Computed values

- CF₅NS₂ (P-1), under 6 GPa: PET-OMAD-S+D3(BJ) (machine-learned potential) average volume per atom 11.4 Å³ per atom [observed: CF5NS2 (P-1) at ambient pressure: volume = 15.72 Å³/atom (diffraction)]
- Ti2FeIr2CoAl2 (P-4m2): DFT-HSE06 average volume per atom 13.3 Å³ per atom
- VCu (P4/mmm): DFT-PBEsol average volume per atom 12.2 Å³ per atom
- HfTiMoPd (P4mm), biaxial ε_∥ = +1.2%, (001) plane: DFT-r2SCAN average volume per atom 17.1 Å³ per atom
- Sc₂TaMn (Imm2): DFT-r2SCAN average volume per atom 18.5 Å³ per atom
- SrGa2Te4 (Cccm): AM05 average volume per atom 33.0 Å³ per atom [observed: volume = 32.54 Å³/atom (diffraction)]
- ZrTaSTe3 (P3m1), -3% biaxial strain in the (0001) plane: rVV10 average volume per atom 26.4 Å³ per atom
- PdO2F (C2221), -3% biaxial strain in the (010) plane: DFT-PBEsol average volume per atom 10.9 Å³ per atom